Computed values

With PBEsol, we obtain for PtZnAs (F-43m, cubic) (remark: doubtful: two programs disagree under PBEsol) a dimensionless electron–phonon coupling λel-ph of 1.044.
Calculations on CaAg2La (Fm-3m) (on the lattice of CaMg2La) with r2SCAN yield a dimensionless electron–phonon coupling λel-ph of 0.763 and a conduction-electron mean free path at 300 K of 3.145 nm.
Calculations on InY2Ge (Amm2, orthorhombic) (with the lattice vectors of La2InGe) with r2SCAN yield a dimensionless electron–phonon coupling λel-ph of 0.563 and a conduction-electron mean free path at 300 K of 3.653 nm.
In experiments on Mo (bcc, Im-3m), the electron–phonon coupling constant is 0.41 (by McMillan's formula, Coulomb pseudopotential taken as 0.13). With r2SCAN, we obtain for body-centered cubic Mo (under uniaxial strain of +1% in the [110] direction) a dimensionless electron–phonon coupling λel-ph of 0.422 and a conduction-electron mean free path at 300 K of 13.13 nm.
With r2SCAN, we obtain for InZr3B4 (Pmmm, orthorhombic) a dimensionless electron–phonon coupling λel-ph of 0.438 and a conduction-electron mean free path at 300 K of 6.372 nm.
Calculations on TiAl (Cmme, orthorhombic) with r2SCAN yield a dimensionless electron–phonon coupling λel-ph of 0.806 and a conduction-electron mean free path at 300 K of 3.034 nm.
Calculations on PdAu (Pmma, orthorhombic) (with the lattice vectors of AuAg) with r2SCAN yield a dimensionless electron–phonon coupling λel-ph of 0.232 and a conduction-electron mean free path at 300 K of 19.20 nm.
With r2SCAN, we obtain for Ti2PtAl3 (Cmmm) a dimensionless electron–phonon coupling λel-ph of 0.303 and a conduction-electron mean free path at 300 K of 6.119 nm.
With PBEsol, we obtain for Ru3W (Pm-3m, cubic) a dimensionless electron–phonon coupling λel-ph of 0.632 and a conduction-electron mean free path at 300 K of 7.205 nm.
Calculations on ZrHf3C4 (Pmmm) (on the lattice of ZrNb3C4) with PBEsol yield a dimensionless electron–phonon coupling λel-ph of 0.146 and a conduction-electron mean free path at 300 K of 30.93 nm.
In the lab, CuS2 (Pa-3) shows an electron–phonon coupling constant of 0.47 (by McMillan's formula, from Tc and the Debye temperature). Calculations on CuS2 (Pnnm, orthorhombic) with PBEsol yield a dimensionless electron–phonon coupling λel-ph of 0.402 and a conduction-electron mean free path at 300 K of 6.600 nm.
With PBEsol, we obtain for Rh2ZrSc (Fm-3m, cubic) (remark: doubtful) a dimensionless electron–phonon coupling λel-ph of 0.601 and a conduction-electron mean free path at 300 K of 4.834 nm.
Calculations on TiAl3 (Pmmm) with r2SCAN yield a dimensionless electron–phonon coupling λel-ph of 0.303 and a conduction-electron mean free path at 300 K of 8.638 nm.
With PBEsol, we obtain for NbV3N4 (Pmm2, orthorhombic) (remark: doubtful) a dimensionless electron–phonon coupling λel-ph of 0.089 and a conduction-electron mean free path at 300 K of 25.55 nm.
Calculations on Ti4C3 (C2/m) with PBEsol yield a dimensionless electron–phonon coupling λel-ph of 0.287 and a conduction-electron mean free path at 300 K of 8.473 nm.
Calculations on ZnPd3 (Pmmm, orthorhombic) with PBEsol yield a dimensionless electron–phonon coupling λel-ph of 0.229 and a conduction-electron mean free path at 300 K of 12.94 nm.
Calculations on Co2NbB4 (Immm, orthorhombic) with r2SCAN yield a dimensionless electron–phonon coupling λel-ph of 0.149 and a conduction-electron mean free path at 300 K of 18.65 nm.
Calculations on W2N (Pmmn, orthorhombic) with r2SCAN yield a dimensionless electron–phonon coupling λel-ph of 0.484 and a conduction-electron mean free path at 300 K of 5.288 nm.
Calculations on Sn2Cu2PdAg3 (Amm2, orthorhombic) with r2SCAN yield a dimensionless electron–phonon coupling λel-ph of 0.594 and a conduction-electron mean free path at 300 K of 6.674 nm.
Calculations on ordered Mg0.75Cd0.25 (Pm-3m, cubic) with PBEsol yield a dimensionless electron–phonon coupling λel-ph of 0.332 and a conduction-electron mean free path at 300 K of 18.27 nm.
Calculations on B2 GaRh (Pm-3m, cubic) with PBEsol yield a dimensionless electron–phonon coupling λel-ph of 0.245 and a conduction-electron mean free path at 300 K of 14.17 nm.
With r2SCAN, we obtain for MoNb (Cmm2, orthorhombic) a dimensionless electron–phonon coupling λel-ph of 0.369 and a conduction-electron mean free path at 300 K of 10.97 nm.
Calculations on TiMo3 (Cmcm) (on the lattice of TiV3) with PBEsol yield a dimensionless electron–phonon coupling λel-ph of 0.315 and a conduction-electron mean free path at 300 K of 12.47 nm.
Calculations on InLa2Si (Amm2, orthorhombic) with r2SCAN yield a dimensionless electron–phonon coupling λel-ph of 0.558 and a conduction-electron mean free path at 300 K of 2.274 nm.